Formula  Space group  Case  expt.  Theory  Result
TlPb2CmTe4  I4/mmm, no. 139  compare: mixture  -  PBE against the same mixture  energy in PBE above the mixture of its competing phases 45 meV per atom
Mg3Gd  Fm-3m, no. 225  -  -  DFT-PBE  shear modulus 26 GPa; Young's modulus 63 GPa
orthorhombic perovskite LuCeO3  -  -  -  DFT-r2SCAN  volume 14.4 Å³/atom
SnLi4S3  Pmmn, no. 59  -  -  DFT-r2SCAN  calculated band gap 1.36 eV
Cs2LuO2F  Cmcm  -  -  HSEsol  calculated least direct gap 4.10 eV; density 6.22 g/cm³; energy above competing phases 99 meV/atom
β-MnO2  -  double counting: following, kelvin: 600  MnO2 (P42/mnm): band gap = 0.26 eV (powder)  PBEsol+DMFT at 600 K, paramagnetic  paramagnet's gap by DMFT 1.6 eV; paramagnet's largest lasting local moment along one axis by DMFT 2.9 μB; largest instantaneous local moment along one axis by DMFT 3.12 μB
TaRbS3  Pna2_1, no. 33  -  -  DFT-HSE06  calculated least direct gap 0.94 eV
AlInCdTe4  I-4, no. 82  -  -  HSEsol  volume 33.5 Å³/atom
InBr2  I4_1/a, no. 88  -  -  r²SCAN+rVV10  net moment 0.00 μB/atom
IrRuTiO6  P4_2nm, no. 102  -  -  DFT-r2SCAN  largest atomic moment 0.88 μB; magnetisation 0.12 T; size of the spin polarisation at Fermi level 21 %; lead of parallel spins over the best other order 57 meV per magnetic atom
Ni6MoW  P4/mmm, no. 123  -  -  DFT-r2SCAN  energy of formation -0.03 eV/atom
PdCs2BrCl4  P4/mmm, no. 123  -  -  HSEsol  density 3.63 g/cm³
BeMgI4  I4_1/a, no. 88  -  -  r²SCAN with spin-orbit coupling  spin splitting at the valence edge in r2SCAN 0.000 meV; Rashba coefficient of the valence edge in r2SCAN 0.00 eV Å; spin splitting at the conduction edge in r2SCAN 0.000 meV; Rashba coefficient of the conduction edge in r2SCAN 0.00 eV Å; valley splitting of the valence edge in r2SCAN 0.000 meV
CdCN2  R3  -  -  r²SCAN+rVV10  energy of formation 0.12 eV/atom
Pb6NdLi  Fm-3m, no. 225  element: Li  -  PBEsol, harmonic  root-mean-square displacement of Li along one axis at 298 K by PBEsol 0.290 Å
FeGd2B6  Pmma, no. 51  -  -  DFT-PBE  energy of formation -0.52 eV/atom
AcF3  P6_3/m, no. 176  -  -  r²SCAN+rVV10  energy of formation -4.53 eV/atom
Nd4As3H3  I-43d, no. 220  -  -  r²SCAN+rVV10  density 7.14 g/cm³; states at Fermi level 0.019 per eV per atom
Zr2CaKF11  P-1, no. 2  -  -  DFT-r2SCAN  density 3.15 g/cm³; energy above competing phases 23 meV/atom; cohesive energy 5.58 eV/atom
NbCrO4  I4_1md, no. 109  -  NbCrO4 (alloy, P42/mnm): band gap = 2.39 eV (UV-vis diffuse reflectance)  DFT-r2SCAN  calculated least direct gap 1.91 eV
MgCr2O4  Fd-3m  -  linear thermal expansion coefficient = 8.2 10⁻⁶/K (spinel, 273 to 1473 K)  PET-OMat, quasi-harmonic to first order, on a structure that the potential relaxed and DFT didn't  thermal expansion along c at 300 K by a learned potential 5.8 10⁻⁶/K
OsNi2W  Pmmn, no. 59  -  -  DFT-r2SCAN  energy of formation -0.02 eV/atom
Hg3AsO4I  Pc, no. 7  -  -  HSE06+D3  volume 17.3 Å³/atom
SrAlF5  Cmcm  -  -  DFT-r2SCAN  energy of formation -4.01 eV/atom